hybrid DFT (HSE06) gives K2MgCdAs2 [P-4m2] a theoretical energy band gap of 1.30 eV.
hybrid DFT (HSE06) predicts that NpPa₄O₁₀ [R3̄m, no. 166] has a theoretical energy band gap of 0.39 eV.
DFT (r2SCAN) predicts that Ir₃Ta₂MgSb₃ [Cc, no. 9] has a theoretical energy band gap of 1.08 eV.
hybrid DFT (HSE06) predicts that AgRb₂Br₃Cl [Amm2, no. 38] has a theoretical energy band gap of 1.29 eV.
hybrid DFT (HSE06) predicts that YPmTl₂Se₄ [P2/m, no. 10] (remark: 4f levels left out) has a theoretical energy band gap of 1.65 eV.
hybrid DFT (HSE06) gives K2BiHgO4 [C2] a theoretical energy band gap of 1.71 eV.
r2SCAN+rVV10 gives Ba₂SbS₃ [Immm, no. 71] a theoretical energy band gap of 0.00 eV.
hybrid DFT (HSE06) predicts that CsAtF [I4/mmm, no. 139] has a theoretical energy band gap of 2.15 eV.
hybrid DFT (HSE06) gives silver antimonate (AgSbO₃) [C2/m, no. 12] a theoretical energy band gap of 1.74 eV. In experiments on AgSbO3 (R-3), the optical gap is 2.5 eV (at room temperature, by spectroscopic ellipsometry, on a pressed pellet).
hybrid DFT (HSE06) gives orthorhombic calcium bromide a theoretical energy band gap of 5.93 eV.
DFT (r2SCAN) gives RuMg₂LaSr [P4/mmm, no. 123] a theoretical energy band gap of 0.00 eV.
r2SCAN+rVV10 predicts that K₆OBr₂Cl₂ [C2/m, no. 12] has a theoretical energy band gap of 1.81 eV.
hybrid DFT (HSE06) predicts that NbTl₂Br₆ [P2₁/c, no. 14] has a theoretical energy band gap of 1.18 eV.
DFT (r2SCAN) predicts that Zn₂Cu₂Ca₃Sb₄ [P3̄m1, no. 164] has a theoretical energy band gap of 0.00 eV.
hybrid DFT (HSE06) gives TlAgTiBr6 [P312] a theoretical energy band gap of 1.63 eV.
hybrid DFT (HSE06) predicts that V₃O₄F₂ [Pc, no. 7] has a theoretical energy band gap of 1.75 eV.